Task: estimate the PBE+D4 result for trigonal Te in P3121 (-2.4% biaxial strain in the (0001) plane) (remark: without LO-TO splitting).
Answer: highest-frequency Γ mode without LO–TO splitting 125 1/cm
In the lab, unstrained Te (P3221) shows a highest zone-centre phonon of 141 cm⁻¹ (Raman at room temperature).

Task: estimate the MACE-MPA-0 (machine-learned potential) result for CaCdMn2Bi4 in Pmm2, orthorhombic (remark: without LO-TO splitting).
Answer: highest-frequency Γ mode without LO–TO splitting 159 1/cm

Task: estimate the SevenNet-0 (machine-learned potential) result for GeHfO3 in Pm-3m (on the lattice of GeTiO3) (remark: without LO-TO splitting).
Answer: highest-frequency Γ mode without LO–TO splitting 891 1/cm

Q: What does PET-OMat-S (machine-learned potential) give for rock-salt HfN in Fm-3m (-1.5% biaxial strain in the (001) plane) (remark: without LO-TO splitting)?
A: The highest-frequency Γ mode without LO–TO splitting is 515 1/cm.

Q: What does PET-OMAD-S (machine-learned potential) give for hcp Mg in P63/mmc (remark: without LO-TO splitting)?
A: The highest-frequency Γ mode without LO–TO splitting is 250 1/cm.
In experiments on Mg (P63/mmc), the highest zone-centre phonon is 7.23 THz (hcp, 290 K, Γ3+ mode, from force-constant fit to measured phonon data).

Q: What does DFT-LDA give for CuAu-I ordered InGaAs2 in P-4m2 (remark: without LO-TO splitting)?
A: The highest-frequency Γ mode without LO–TO splitting is 247 1/cm.

Task: estimate the PET-OMat-S (machine-learned potential) result for Ta2CoNiSi2 in R3m, rhombohedral (remark: without LO-TO splitting).
Answer: highest-frequency Γ mode without LO–TO splitting 346 1/cm

Task: estimate the GGA-PBEsol result for CuAu-ordered InGaSb2 in P-4m2 (remark: without LO-TO splitting).
Answer: highest-frequency Γ mode without LO–TO splitting 200 1/cm

Task: estimate the PET-MAD-S 1.6 (machine-learned potential) result for 2H delafossite CuInO2 (remark: without LO-TO splitting).
Answer: highest-frequency Γ mode without LO–TO splitting 713 1/cm
Experiment gives CuInO2 (3-layer polytype, R-3m) a highest zone-centre phonon of 678 cm⁻¹ (powder, Raman).

Q: What does PBE+D3(BJ) give for LuScO2Br2 in P4mm, tetragonal (biaxially strained by -2.4% in the (001) plane) (remark: without LO-TO splitting)?
A: The highest-frequency Γ mode without LO–TO splitting is 621 1/cm.

Task: estimate the SevenNet-l3i5 (machine-learned potential) result for ZnCdS2O8 in Amm2, orthorhombic (remark: without LO-TO splitting).
Answer: highest-frequency Γ mode without LO–TO splitting 1086 1/cm

Task: estimate the PET-OMat-S (machine-learned potential) result for AcN in P63mc, hexagonal (+1.5% biaxial strain in (0001), no Poisson relaxation) (remark: without LO-TO splitting).
Answer: highest-frequency Γ mode without LO–TO splitting 385 1/cm

Task: estimate the r2SCAN meta-GGA result for PbHgS2 in P-4m2, tetragonal (remark: without LO-TO splitting).
Answer: highest-frequency Γ mode without LO–TO splitting 251 1/cm

Q: What does MACE-MPA-0 (machine-learned potential) give for Sc2SSe2 in P-6m2, hexagonal (remark: without LO-TO splitting)?
A: The highest-frequency Γ mode without LO–TO splitting is 392 1/cm.

Q: What does GGA-PBE give for β-MoGe2 (remark: without LO-TO splitting)?
A: The highest-frequency Γ mode without LO–TO splitting is 258 1/cm.

Q: What does MACE-MPA-0 (machine-learned potential) give for TaCrN2 in Pmm2, orthorhombic (remark: without LO-TO splitting)?
A: The highest-frequency Γ mode without LO–TO splitting is 479 1/cm.

Q: What does PET-MAD-S 1.6 (machine-learned potential) give for InGaPAs in R3m, rhombohedral (biaxially strained by +2.4% in the (0001) plane) (remark: without LO-TO splitting)?
A: The highest-frequency Γ mode without LO–TO splitting is 316 1/cm.

Task: estimate the r2SCAN meta-GGA result for BeTeO4 in I-4 (+5.4% shear strain between [100] and [001]) (remark: without LO-TO splitting).
Answer: highest-frequency Γ mode without LO–TO splitting 846 1/cm

Q: What does DFT-LDA give for NaAlSi in P4/nmm, tetragonal (biaxially strained by +0.75% in the (001) plane) (remark: without LO-TO splitting)?
A: The highest-frequency Γ mode without LO–TO splitting is 401 1/cm.

Task: estimate the PET-OMAD-S (machine-learned potential) result for In2GaN3 in Imm2, orthorhombic (remark: without LO-TO splitting).
Answer: highest-frequency Γ mode without LO–TO splitting 608 1/cm

Q: What does SevenNet-0 (machine-learned potential) give for IrCu3N in Pm-3m, cubic (remark: without LO-TO splitting)?
A: The highest-frequency Γ mode without LO–TO splitting is 555 1/cm.

Task: estimate the PET-OMAD-S (machine-learned potential) result for HgZnSSe in P3m1 (remark: without LO-TO splitting).
Answer: highest-frequency Γ mode without LO–TO splitting 310 1/cm

Q: What does GGA-PBEsol give for BaLaAlO4 in I4mm (on the lattice of SrLaAlO4) (remark: without LO-TO splitting)?
A: The highest-frequency Γ mode without LO–TO splitting is 674 1/cm.

Q: What does PET-OMat-S (machine-learned potential) give for HgCd3S2Te2 in P3m1, trigonal (remark: without LO-TO splitting)?
A: The highest-frequency Γ mode without LO–TO splitting is 256 1/cm.